## HgSi₂O₅ [P1, #1]
r2SCANh results
energy of formation: -2.33 eV per atom

## RaVN₂F₄ [I4̄m2, #119]
HSE06 results
volume: 16.1 Å³ per atom

## potassium manganese tin arsenide K₄Mn₂SnAs₄ [I4̄2m, #121]
r2SCAN+rVV10 results
energy of formation: -0.53 eV per atom

## mercury gallium oxide HgGa₂O₄ [Fd3̄m, #227]
r2SCAN+rVV10 results
net moment: 0.00 μB per atom

## Na₂FeIO₆ [P2₁/c, #14]
r2SCAN+U results
calculated least direct gap: 2.07 eV

## LuAuSi [P63mc], no spin
r2SCAN results
density: 11.55 g/cm³
cohesive energy: 4.96 eV/atom
states at Fermi level: 0.17 per eV per atom

## copper(I) sulfide (Cu₂S) [Cmcm, #63]
r2SCAN results
shear modulus: 23 GPa
Young's modulus: 60 GPa

## potassium copper zirconium selenide KCuZrSe₃ [Cmcm, #63]
HSE06 results
calculated least direct gap: 1.00 eV
expt.: band gap = 0.9 eV (powder, diffuse reflectance)